HSE06+D3(BJ) gives C₁₀H₁₂N₂ (space group P-1, #2) a calculated band gap of 3.8 eV.
SCAN predicts that V₅RhIn₂ intermetallic (space group P-4m2, #115) (strained +4.5% in shear between [100] and [001]) has a density of states within about 0.2 eV of the Fermi level of 0.618 states/eV per atom.
DFT (r2SCAN) gives lanthanum lutetium arsenide (LaLu₃As₄) (space group Cmmm, #65) a density of states within about 0.2 eV of the Fermi level of 0.073 states/eV per atom.
PET-OMat-S (machine-learned potential) predicts that CsEuTe2 (space group P63/mmc) (-2.4% uniaxial strain along [0001]) has a volume of 43 Å³ per atom.
rev-vdW-DF2 gives WSSe (space group Pm) an energy of formation of -0.8 eV per atom.
PET-OMAD-S (machine-learned potential) gives CdPb4S5 (space group I4/mmm) (-1% uniaxial strain along [100]) an energy relative to the unstrained cell of 0.366 meV/atom and a uniaxial stress, positive in tension of -0.476 GPa.
hybrid DFT (HSE06) gives calcium hafnium platinum oxide (Ca₄HfPtO₈) (space group P2/m, #10) (-4.5% (010) biaxial strain, out-of-plane dimension fixed) a calculated band gap of 2.9 eV.
Experimentally, NiAl (Pm-3m) has a Poisson's ratio of 0.313 (polycrystal, 295 K). Experimentally, NiAl (B2, Pm-3m) has a shear modulus of 71.5 GPa (298 K) and a Young's modulus of 206 GPa. PET-OMAD-S (machine-learned potential) gives NiAl intermetallic (space group P2₁3, #198) a shear modulus (Hill average) of 78.56 GPa, a Young's modulus (Hill average) of 201.3 GPa, an elastic constant C11 of 279.8 GPa, an elastic constant C12 of 90.29 GPa, an elastic constant C44 of 69.31 GPa and a Poisson's ratio (Hill average) of 0.281.